Simulation summary

Task: estimate the PBE0-1/3 result for CdZn3W4O16 in P2.
Answer: theoretical smallest direct gap 5.951 eV

Task: estimate the DFT (LDA) result for rhombohedral Ga3Al4P6As in R3m.
Answer: theoretical smallest direct gap 1.432 eV

Q: What does DD-RSH-CAM give for tetragonal LaScCu2O2Te2 in P4mm?
A: The theoretical smallest direct gap is 2.110 eV.

Task: estimate the revPBE0+SOC result for rhombohedral ordered Mg0.75Zn0.25Se in R-3m.
Answer: theoretical smallest direct gap 2.868 eV

Q: What does DFT-r2SCAN give for orthorhombic HfTi2GeO8 in Imm2?
A: The theoretical smallest direct gap is 2.006 eV.

Task: estimate the DFT-PBEsol result for rhombohedral Mg2Cd3S4Se in R3m (ε_biax = -1.5% in the (10-10) plane).
Answer: theoretical smallest direct gap 1.094 eV

Q: What does TPSSh give for cubic strontium hafnium oxide in Pm-3m (at a pressure of 10 GPa)?
A: The theoretical smallest direct gap is 5.125 eV.
Measurements on SrHfO3 (Pnma) find a band gap of 6.1 eV (film, spectroscopic ellipsometry).

Q: What does DFT (LDA) give for monoclinic aluminium orthophosphate (AlPO4) in P2_1 (ε_biax = -1.2% in the (001) plane)?
A: The theoretical smallest direct gap is 5.666 eV.